Simulation summary

Crystal, Symmetry, Case, Theory, Remark, Result, expt.
NiPd, R-3m, -, MACE-MPA-0 (machine-learned potential), -, volume 13 Å³ per atom, -
Hg2MgS3, Cc, "ε_[010] = +3.6%, uniaxial", HSE06, -, lowest q = 0 optical phonon frequency ν_opt (minus sign if imaginary) 27.15 1/cm, -
Cu2Ir, Cmcm, -, r2SCAN+SOC, -, volume 13 Å³ per atom, -
Hf3STe4Se, P1, -, rVV10, -, computed band gap 0.0 eV, -
delafossite CuLaO2, R-3m, (0001) in-plane biaxial strain of -2.4%, PET-OMAD-S (machine-learned potential), -, volume 17 Å³ per atom, unstrained CuLaO2 (R-3m): volume = 18.10 Å³/atom (diffraction)
NiRh2Mg3, Cmmm, -, AM05, -, electronic density of states near the Fermi level (within about 0.2 eV) 0.488 states/eV per atom, -
Cd4Hg2SeTe5, P3m1, cell parameters taken from Hg2Zn4SeTe5, B3PW91, -, computed band gap 0.9 eV, -
PtV4, C2/m, -, HSE06, -, volume 13 Å³ per atom, -
Pd5Sr, P6/mmm, -, PBEsol, without LO-TO splitting, highest optical phonon frequency at Γ 255 1/cm, -
WTiS2Te2, P-6m2, "ε_[11-20] = -1%, uniaxial", r2SCAN+rVV10, -, volume 22 Å³ per atom, -
PtBa2Si, R3m, -, r2SCAN, -, cell parameter a 4.364 Å; unit cell dimension c 27.13 Å; density 5.543 g cm⁻³; average nearest-neighbour interatomic distance 2.921 Å, -
ordered In0.5Ga0.25Al0.25As0.75P0.25, Cm, "+2% biaxial strain in (001), no Poisson relaxation", HSE06, -, computed band gap 1.1 eV, -
TiHfN, Cmmm, -, PBEsol+DMFT, -, largest long-lived d-shell local moment in the paramagnetic state 0.084 μB; largest equal-time local magnetic moment of any d shell 1.538 μB; quasiparticle mass enhancement 1.101, -
GaCd2CsSe4, I-42m, -, r2SCAN, -, density 5.200 g cm⁻³; average nearest-neighbour interatomic distance 2.608 Å; cell parameter a 7.102 Å; unit cell dimension c 9.413 Å; mean distance between the cadmium site and the 2 closest atoms 2.743 Å, -
ordered CoSi0.5Ge1.5, Pn-3m, -, PET-OMAD-S (machine-learned potential), -, volume 14 Å³ per atom, -
ordered SnS0.5Te1.5, P-3m1, -, optPBE-vdW, -, enthalpy of formation -0.1 eV atom⁻¹, -